Experiment gives unstrained Cu2ZnSnSe4 (tetragonal (kesterite or stannite), I-4) a band gap of 0.93 eV (300 K, spectroscopic ellipsometry). Calculations on Cu2ZnSnSe4 (I-42m) (+4.5% biaxial strain in the (001) plane) with DFT-HSE06 yield a computed smallest direct gap of 0.180 eV. With DFT-PBE, we obtain for AlCsSeTe (Fmmm, #69) (uniaxially strained by +1.5% along [010]) an energy relative to the unstrained cell of 0.356 meV/atom and a uniaxial stress, positive in tension of 0.227 GPa. Calculations on Si8C7Ge (Pm, #6) (uniaxially strained by +2.4% along [001]) with DFT-r2SCAN yield a density of states within about 0.4 eV of the Fermi level of 0.068 states/eV per atom, an energy relative to the unstrained cell of 8.081 meV/atom and a uniaxial stress, positive in tension of 9.326 GPa. Calculations on V3MoO8 (C2/m, #12) (-1.5% isotropic strain within the (001) plane) with DFT-r2SCAN yield a lattice constant a of 9.080 Å, a lattice constant b of 5.682 Å, a lattice constant c of 4.684 Å, a density of 5.178 g/cm³, a mean distance to the nearest neighbour of 1.930 Å and a shortest distance from V to its first shell of neighbours of 1.925 Å. Calculations on K2HI (P4/mmm, #123) (under 1 GPa) with DFT-PBEsol yield a lattice constant a of 3.837 Å, a lattice constant c of 7.615 Å, a density of 3.053 g/cm³ and a mean distance to the nearest neighbour of 3.249 Å. With DFT-r2SCAN, we obtain for CdLiF3 (Pm-3m, #221) (remark: doubtful) a hole mass (harmonic mean over directions) of 2.207 m_e. Calculations on SrCaZr2O6 (P4/mmm) with DFT-r2SCAN yield a formation energy of -3.5 eV per atom. Calculations on AlCuIr (P3m1, #156) (under 9 GPa) with MACE-MPA-0 (machine-learned potential) yield a volume of 13 Å³ per atom. With B3LYP, we obtain for CuAu-ordered Ga2SbAs (P-4m2, #115) (+1.5% isotropic strain within the (100) plane) (remark: doubtful: it includes the strain energy of another functional's geometry) an energy relative to the unstrained cell of -3.288 meV/atom. With DFT (LDA), we obtain for a sheet of SnO an electron affinity of 2.8 eV. When CsCl (CsCl structure, Pm-3m) is measured, the density is 3.988 g/cm³ (298 K, X-ray density, X-ray diffraction). Calculations on CsCl (F-43m, #216) with DFT-PBEsol yield a density of 2.502 g/cm³, a mean distance to the nearest neighbour of 3.311 Å, a lattice constant a of 7.645 Å and a shortest distance from Cs to another atom of 3.311 Å. Calculations on an ultrathin sheet of BN (+0.8% equibiaxial in-plane strain) with PET-OMat-S+D3(BJ) (machine-learned potential) yield an energy relative to the unstrained cell of 3.752 meV/atom and a mean in-plane stress, positive in tension of 2.697 N/m. Calculations on InBP2 (R3m, #160) with DFT-PBEsol yield an elastic constant C33 of 243.0 GPa, an elastic constant C44 of 41.75 GPa, a Poisson's ratio (Hill average) of 0.286, a Vickers hardness (empirical estimate) of 6.496 GPa, a longitudinal speed of sound in a polycrystal of 5.742 km/s and a transverse speed of sound in a polycrystal of 3.142 km/s. With DFT-PBE, we obtain for ZrHfN2 (P-6m2, #187) a lattice constant a of 3.173 Å, a lattice constant c of 5.473 Å, a density of 10.36 g/cm³ and a mean distance to the nearest neighbour of 2.281 Å. Calculations on ScTaPt2Ga2 (Pmc21) with DFT-r2SCAN yield a volume of 16 Å³ per atom. With MACE-MPA-0+D3(BJ) (machine-learned potential), we obtain for In3Ga2AlSb6 (Cm) (-1.5% biaxial strain in the (001) plane) an energy relative to the unstrained cell of 4.515 meV/atom and a mean in-plane stress, positive in tension of -1.547 GPa. Calculations on Co6Pd (C2/m) (+1.2% biaxial strain in the (001) plane) with DFT-PBEsol yield a longest distance from Pd to its first shell of neighbours of 2.551 Å and a strain normal to the (001) plane of -1.227 %. Experimentally, ThIr2 (Fd-3m) has a Debye temperature of 230 K (calorimetric, T³ term of the low-temperature heat capacity). Calculations on ThIr2 (Fd-3m) with DFT-r2SCAN yield a Poisson's ratio (Hill average) of 0.334, a longitudinal speed of sound in a polycrystal of 4.231 km/s, a transverse speed of sound in a polycrystal of 2.112 km/s and an elastic Debye temperature of 265.1 K. Calculations on B2 CdAu (under biaxial strain of +1% in the (110) plane, other dimensions fixed) with DFT-PBEsol yield a density of states within about 0.2 eV of the Fermi level of 0.246 states/eV per atom, a mean Fermi velocity of 15.11 10⁵ m/s, an energy relative to the unstrained cell of 2.569 meV/atom and a mean in-plane stress, positive in tension of 2.482 GPa. With DFT-r2SCAN, we obtain for Fe2Pt3Ni3 (P-4m2) (-3% biaxial strain in the (001) plane) a density of states within about 0.2 eV of the Fermi level of 0.604 states/eV per atom, a spin polarisation near the Fermi level of -52.70 % and a largest spin moment on one atom of 3.299 μB. With PET-OMat-S (machine-learned potential), we obtain for Sn6Mn6Hf (P6/mmm, #191) a volume of 18 Å³ per atom. Calculations on Ga2AlLaO6 (R3, #146) with MACE-MPA-0 (machine-learned potential) yield a bulk modulus of 166 GPa. In experiments on NbSi2 (P6222), the volume is 14.60 Å³/atom (diffraction). Calculations on C11b NbSi2 with DFT-PBE yield a volume of 15 Å³ per atom. Calculations on Cu4In3AlO8 (P2/m) with PET-OMAD-S (machine-learned potential) yield a volume of 13 Å³ per atom.